Compound, Space group, Case, Theory, Remark, Volume [Å³/atom], lab value
GaBPSb, "P3m1, no. 156", -, RPBE, -, 20.1, -
PtCu3, Pm-3m, +1.2% uniaxial strain along [001], r2SCAN, -, 12.5, -
In2GaN3, "Immm, no. 71", -, PET-OMat-S+D3(BJ) (machine-learned potential), -, 11.7, -
GaAl2NAs2, "I-4m2, no. 119", -, PBEsol, -, 17.6, -
MgZnS2, "P-4m2, no. 115", -, BLYP, -, 22.5, -
CdI2-type PdTe2, -, +2.4% biaxial strain in the (0001) plane, PET-MAD-S 1.6 (machine-learned potential), -, 25.7, "unstrained PdTe2 (P-3m1): volume = 23.90 Å³/atom (113 K, diffraction)"
rock-salt SrTe, Fm-3m, -, PW91, -, 37.9, -
ceria (CeO2), -, -1% uniaxial strain along [111], SevenNet-0 (machine-learned potential), -, 13.6, "unstrained CeO2 (Fm-3m): volume = 13.18 Å³/atom (298 K, diffraction)"
antifluorite Li2Se, -, +1% biaxial strain in the (111) plane, MS2, -, 18.0, unstrained Li2Se (Fm-3m): volume = 18.05 Å³/atom (diffraction)
α-GeTe, R3m, -, PBEsol, -, 26.1, GeTe (Fm-3m): volume = 27.27 Å³/atom (diffraction)
delafossite PtCoO2, -, -, PET-OMat-S (machine-learned potential), -, 10.5, -
In, I4/mmm, -, PET-OMAD-S (machine-learned potential), doubtful: it relaxed to a cell whose proportions differ from the given one's by over 8%, 25.6, volume = 25.49 Å³/atom (diffraction)
antifluorite Rb2Te, -, -, LDA, -, 46.9, -
HfSiC2, "P-4m2, no. 115", +1% biaxial strain in the (001) plane, r2SCAN, -, 13.2, -
LaCd, "R-3m, no. 166", -, r2SCAN, -, 30.3, LaCd (Pm-3m): volume = 29.66 Å³/atom (diffraction)
alpha-Zr, P63/mmc, -, r2SCAN, -, 23.5, volume = 23.28 Å³/atom (diffraction)
ZnSiN2, "R3m, no. 160", -, SevenNet-l3i5+D3(BJ) (machine-learned potential), -, 10.5, -
CaCl2, Fm-3m, -, LDA, -, 23.1, CaCl2 (Pnnm): volume = 28.09 Å³/atom (diffraction)
TaWC, P3m1, -, PBEsol, -, 12.9, -
double perovskite Ba2MgWO6, Fm-3m, -, PBE, -, 13.7, volume = 13.32 Å³/atom (diffraction)
CuAl3, I4/mmm, -, EAM (force field), -, 15.6, -
Cs2AgSbCl6 double perovskite, -, -, PBE, -, 32.1, "volume = 30.32 Å³/atom (213 K, diffraction)"
hcp Pb, -, -, PET-OMat-S (machine-learned potential), -, 32.4, volume = 29.31 Å³/atom (diffraction)
cubic Li3Bi, Fm-3m, -, PET-OMAD-S (machine-learned potential), -, 18.4, -